Computed values

Task: estimate the MS-PBEl result for a neutral N interstitial (Nᵢ) in ordered Hf₀.₅Ti₀.₅N (No. 194) (32-atom supercell, elemental reference states) (remark: doubtful: it includes the strain energy of another functional's geometry).
Answer: defect formation energy 4.1 eV

Q: What does r2SCAN+rVV10 give for a (112̄0)-oriented NaCrSe₂ surface (No. 160) (5.6 Å thick layer)?
A: The magnetization M is 0.8 μB per atom.

Task: estimate the DFT-r2SCAN result for As at the Se position (As_Se) in chalcopyrite CuGaSe₂ (sublattice concentration 1/16).
Answer: substitution energy E_sub 1.1 eV

Q: What does BEEF-vdW give for the (11-20) surface of Hf4GaGeC2 (P-6m2) (8.2 Å film)?
A: The work function φ is 3.6 eV.

Q: What does DFT-PBEsol give for a (110)-oriented Ca₂ZnGa₆ surface (No. 12) (10.1 Å thick layer) (remark: doubtful: the cells may differ in a second way, such as a distortion that only some of them made, so their differences needn't come from the stated change)?
A: The specific surface energy is 0.9 J/m².

Task: estimate the DFT-r2SCAN result for W at the Si position (W_Si) in Nb₅Si₃ (No. 193) (x_W = 16.7%).
Answer: average DOS within approximately ±0.4 eV of the Fermi level 0.721 states/eV per atom

Task: estimate the MACE-MPA-0 (machine-learned potential) result for Hf₄MoPd (No. 123).
Answer: formation energy per atom -0.2 eV per atom

Q: What does DFT-r2SCAN give for A-La₂O₃?
A: The calculated electronic band gap is 4.2 eV.
As measured, it has a band gap of 5.4 eV (single crystal, optical absorption edge).